{"formula": "Cs2SrF4", "sg": "I4/mmm", "case": "at 2 GPa", "xc": "HSE06", "remark": "without LO-TO splitting", "highest-frequency Γ mode without LO–TO splitting [cm^-1]": 391}
{"formula": "Sr4SeS5", "sg": "Cm", "xc": "r²SCAN+D3(BJ)-ATM", "remark": "without LO-TO splitting", "highest-frequency Γ mode without LO–TO splitting [cm^-1]": 413}
{"formula": "MgAuIn", "sg": "F-43m", "xc": "PBEsol", "remark": "without LO-TO splitting", "highest-frequency Γ mode without LO–TO splitting [cm^-1]": 209}
{"formula": "Cu2CdGeSeTe3", "sg": "Cm", "case": "-1.5% biaxial strain in the (001) plane", "xc": "MACE-MPA-0 (machine-learned potential)", "remark": "without LO-TO splitting", "highest-frequency Γ mode without LO–TO splitting [cm^-1]": 212}
{"formula": "WVTe4", "sg": "P-6m2", "xc": "r²SCAN+rVV10", "remark": "without LO-TO splitting", "highest-frequency Γ mode without LO–TO splitting [cm^-1]": 306}
{"formula": "In4BiSb2Se", "sg": "I-42m", "xc": "PBEsol", "remark": "without LO-TO splitting", "highest-frequency Γ mode without LO–TO splitting [cm^-1]": 166}
{"formula": "AISe (AgInSe2)", "sg": "R-3m", "case": "-0.75% uniaxial strain along [1-100]", "xc": "PET-OMAD-S (machine-learned potential)", "remark": "without LO-TO splitting", "highest-frequency Γ mode without LO–TO splitting [cm^-1]": 159, "observed": "unstrained AgInSe2 (I-42d): highest zone-centre phonon 219 cm⁻¹ (single crystal, polarised far-infrared reflectivity at room temperature)"}
{"formula": "ordered MnS0.5Te0.5", "sg": "Pmn21", "case": "at 1.5 GPa", "xc": "PBEsol", "remark": "without LO-TO splitting", "highest-frequency Γ mode without LO–TO splitting [cm^-1]": 317}
{"formula": "Ba2Zn3Al", "sg": "Cm", "xc": "PET-MAD-S 1.6 (machine-learned potential)", "remark": "without LO-TO splitting", "highest-frequency Γ mode without LO–TO splitting [cm^-1]": 269}
{"formula": "Nb4Ni", "sg": "Fmmm", "case": "at 4 GPa", "xc": "r²SCAN", "remark": "without LO-TO splitting", "highest-frequency Γ mode without LO–TO splitting [cm^-1]": 253}
{"formula": "LaFBr2", "sg": "P63/mmc", "case": "on the lattice of LaFI2", "xc": "PBEsol+D3", "remark": "without LO-TO splitting", "highest-frequency Γ mode without LO–TO splitting [cm^-1]": 307}
{"formula": "Cd3STe2", "sg": "Imm2", "xc": "Stillinger-Weber (force field)", "remark": "without LO-TO splitting", "highest-frequency Γ mode without LO–TO splitting [cm^-1]": 350}